Calculated properties

With PBE0@PBE, we obtain for Lu₂GaAlO₆ (lutetium gallium aluminum oxide) (Cm) a computed min. direct gap of 6.306 eV.

With PBE, we obtain for YAlBN₃ (P3m1) a computed min. direct gap of 1.921 eV.

With GLLB-SC, we obtain for ordered AlSe₀.₅S₀.₅ (P3m1) a computed min. direct gap of 3.493 eV.

Calculations on RbAu₃Se₂ (rubidium gold selenide) (P-3m1) (biaxially strained by +2.4% in the (0001) plane) with HSE06@PBE yield a computed min. direct gap of 2.521 eV.

With PW91, we obtain for lanarkite-type Pb₂MoO₅ a computed min. direct gap of 2.931 eV.

With HSE03, we obtain for AlVO₄ (aluminum vanadium oxide) (P6₃mc) a computed min. direct gap of 4.490 eV.

With HSE06@PBE, we obtain for CdZnSeTe (P3m1) (+1.6% uniaxial deformation along [11-20]) a computed min. direct gap of 1.507 eV.

With rSCAN, we obtain for a two-dimensional (2D) nanosheet of SnS₂ (tin sulfide) a computed min. direct gap of 2.218 eV.

With PBE+D3(BJ), we obtain for InSb₃S₆ (R3m) (+6.75% shear, axes [11-20] and [1-100]) a computed min. direct gap of 0.332 eV.

Calculations on NaYSn₂O₆ (sodium yttrium tin oxide) (P4/mmm) with LDA yield a computed min. direct gap of 1.983 eV.

Calculations on SiO₂ (C2) (-1% uniaxial deformation along [010]) with optB88-vdW yield a computed min. direct gap of 6.337 eV. In experiments on unstrained SiO2 (P42/mnm), the optical gap is 8.75 eV (single crystal, 290 K, optical absorption threshold).

With r2SCAN+rVV10, we obtain for Al₄TeSeS₂ (P3m1) (-0.75% uniaxial deformation along [1-100]) a computed min. direct gap of 1.559 eV.

With HSE06@PBE, we obtain for Tl₆SiGeF₁₄ (Cmmm) (P = 6 GPa) a computed min. direct gap of 4.342 eV.

Calculations on ordered Si₀.₅Sn₀.₅ (Pmm2) with HSE03 yield a computed min. direct gap of 0.179 eV.

With rSCAN, we obtain for Pb₂HfTiO₆ (lead hafnium titanium oxide) (R3m) a computed min. direct gap of 3.085 eV.

Calculations on GeS (R3m) with LDA yield a computed min. direct gap of 0.378 eV. Experimentally, GeS (Pnma) has a smallest direct gap of 1.6 eV (single crystal, room-temperature absorption).